Computed values

Task: estimate the HSE06 hybrid DFT result for Be4MgTe5 (space group I-4m2).
Answer: computed band gap 2.67 eV

Q: What does G0W0 with spin-orbit coupling give for Ag4Bi2O5 (space group Pnna)?
A: The computed band gap is 2.70 eV.

In the lab, Cd2CuInSe4 (alloy, F-43m) shows a band gap of 1.05 eV.
Q: What does HSE06 hybrid DFT give for Cd2CuInSe4 (space group I-42m)?
A: The computed band gap is 1.04 eV.

Task: estimate the r2SCAN meta-GGA result for NaAg5In (space group I-4m2).
Answer: computed band gap 0.00 eV

Q: What does DFT (PBEsol) give for Sc4TlAl (space group P-6m2)?
A: The computed band gap is 0.00 eV.

Task: estimate the r2SCAN meta-GGA result for Bi6O12W (space group R-3).
Answer: computed band gap 2.70 eV

Task: estimate the HSE06 hybrid DFT result for GeNb8O48Pb16Ti3Zn4 (space group Cm).
Answer: computed band gap 2.99 eV

Q: What does r2SCAN meta-GGA give for Tb2RuAl4Si2 (space group I4/mmm) (remark: 4f levels left out)?
A: The computed band gap is 0.00 eV.

Q: What does DFT (PBEsol) give for Al3Co3Si4 (space group Im-3m)?
A: The computed band gap is 0.00 eV.

Task: estimate the HSE06 hybrid DFT result for SnSb2Te4 (space group R-3m).
Answer: computed band gap 0.47 eV

Task: estimate the DD-r2SCANH with spin-orbit coupling result for Al2InN3 (space group Cmc21).
Answer: computed band gap 3.66 eV

Q: What does DD-r2SCANH with spin-orbit coupling give for Cd2MgSe4Zn (space group I-42m)?
A: The computed band gap is 2.57 eV.

Q: What does HSE06 hybrid DFT give for K2O9Si3Ti (space group P63/m)?
A: The computed band gap is 5.18 eV.

Task: estimate the HSE06 hybrid DFT result for Ag16Zn8Sn7MoTe8S24 (space group Cm).
Answer: computed band gap 0.64 eV

Task: estimate the HSE06 hybrid DFT result for Bi2O4Pd (space group P4/ncc).
Answer: computed band gap 1.47 eV

Q: What does r2SCAN meta-GGA give for BaGe3O9Sn (space group P-6c2)?
A: The computed band gap is 3.72 eV.

Task: estimate the HSE06 hybrid DFT result for LuCuS2 (space group P3m1).
Answer: computed band gap 2.41 eV

Q: What does HSE06 hybrid DFT give for CrF48Ga8Ta7 (space group P1)?
A: The computed band gap is 2.33 eV.

Task: estimate the HSE06 hybrid DFT result for BaNb2O6Ti2 (space group P4/mmm).
Answer: computed band gap 0.00 eV

Task: estimate the r2SCANh result for As8MgO32Sr3Zr4 (space group Cm) (treated as non-magnetic).
Answer: computed band gap 4.80 eV

Task: estimate the r2SCAN meta-GGA result for Mo15N16 (space group Cm).
Answer: computed band gap 0.00 eV

Q: What does r2SCAN meta-GGA give for Ni13Zn3 (space group I4/mmm)?
A: The computed band gap is 0.00 eV.

Task: estimate the HSE06 hybrid DFT result for As16In8Mg4Sn3Tc (space group I-4m2).
Answer: computed band gap 0.82 eV

Q: What does r2SCAN meta-GGA give for Fe3Zn (space group Fm-3m)?
A: The computed band gap is 0.00 eV.

When V2O5 (Pmmn) is measured, the band gap is 2.2 eV.
Task: estimate the an optimally tuned hybrid result for vanadium pentoxide (space group Pnma).
Answer: computed band gap 3.83 eV

Task: estimate the r2SCAN meta-GGA result for AgNb3O8 (space group P21/c).
Answer: computed band gap 2.16 eV

Q: What does r2SCANh give for CaO16Se16Zn31 (space group C2)?
A: The computed band gap is 1.84 eV.

Task: estimate the r2SCAN meta-GGA result for Cu5La5Ni2 (space group Cmcm).
Answer: computed band gap 0.00 eV

Q: What does HSE06 hybrid DFT give for MgO3Pb (space group R3c)?
A: The computed band gap is 2.18 eV.

Q: What does HSE06 hybrid DFT give for Al2MgPo4 (space group P-3m1) (remark: without spin-orbit coupling)?
A: The computed band gap is 0.16 eV.

Q: What does HSE06 hybrid DFT give for Sr16Al24PO48Se3 (space group F-43m)?
A: The computed band gap is 0.00 eV.

Task: estimate the GW (G₀W₀@HSE06) result for Ge3TeSe2 (space group C2/m) (start: HSE06).
Answer: computed band gap 0.32 eV